Computed values

Compound, Space group, System, observed, Theory, Remark, Highest phonon wavenumber at q = 0 (without LO–TO splitting) [cm^-1]
ScGa2AlO6, P-6m2, -, -, r2SCAN+rVV10, without LO-TO splitting, 846
β-GaN, -, +2.4% biaxial strain in the (110) plane, unstrained GaN (F-43m): highest zone-centre phonon 552 cm⁻¹, PET-OMat-S (machine-learned potential), without LO-TO splitting, 497
K2AuAs, Cmcm, -2% biaxial strain in the (001) plane, -, DFT-PBEsol, without LO-TO splitting, 220
C1 N2 Ti3, No. 164, +0.5% biaxial strain in the (0001) plane, -, CHGNet 0.3.0 (machine-learned potential), without LO-TO splitting, 566
Mg1 Ni3 O4, No. 223, -, -, rigid-ion Morse (force field), without LO-TO splitting, 768
B1 Mg1 Na1 O3, No. 15, +0.5% uniaxial strain along [100], -, DFT-PBE, without LO-TO splitting, 1215
Al2 Co1 Ru1, No. 123, "-2.4% biaxial strain in the (001) plane, other dimensions held", -, DFT-PBEsol, without LO-TO splitting, 410
Pb2ZrNbO6, R3m, -, -, SevenNet-0 (machine-learned potential), without LO-TO splitting, 671
LuRuB, P-62m, -, -, PET-MAD-S 1.6 (machine-learned potential), without LO-TO splitting, 473
AlBNP, P3m1, -, -, DFT-PBE, without LO-TO splitting, 826
B4 MgS, -, -, MgS (Fm-3m): highest zone-centre phonon 240 cm⁻¹ (infrared spectroscopy), DFT-PBE, without LO-TO splitting, 329
wurtzite InSb, P63mc, -, "InSb (zinc blende, F-43m): highest zone-centre phonon 180 cm⁻¹ (Raman spectroscopy)", MACE-MPA-0+D3(BJ) (machine-learned potential), without LO-TO splitting, 182
Al2 Ga1 In1 Sb4, No. 8, -, -, PET-MAD-S 1.6 (machine-learned potential), without LO-TO splitting, 311
Hg1 Se1 Te1 Zn1, No. 38, -, -, PET-OMat-S (machine-learned potential), without LO-TO splitting, 184
Mo1 Se1 Te1, -, "sheet, +2.4% biaxial strain in its plane", -, Stillinger-Weber (force field), without LO-TO splitting, 379
L12 WCo₃, -, -, -, PET-OMat-S (machine-learned potential), without LO-TO splitting, 252
Cd2 Hg1 S3, No. 44, -1.5% biaxial strain in the (001) plane, -, Stillinger-Weber (force field), without LO-TO splitting, 381
In2 O1, No. 224, -, -, DFT-r2SCAN, without LO-TO splitting, 324
ordered SnS₀.₅Se₀.₅, -, sheet, -, WC, without LO-TO splitting, 273
O6 Pb2 Sn1 Ti1, No. 107, -, -, MACE-MPA-0 (machine-learned potential), without LO-TO splitting, 777
B2 N1 P1, No. 187, -, -, DFT (LDA), without LO-TO splitting, 1373
Al1 Cd2 Nb1 S6, No. 146, -, -, DFT-PBE, without LO-TO splitting, 384
cubic SrTiO₃, No. 221, +2% uniaxial strain along [001], "unstrained SrTiO3 (cubic perovskite, Pm-3m): highest zone-centre phonon 546.1 cm⁻¹ (single crystal, 300 K, FTIR reflectivity)", r2SCAN+D3(BJ), without LO-TO splitting, 543
Co5 Rh1 W2, No. 38, -, -, PET-OMat-S (machine-learned potential), without LO-TO splitting, 297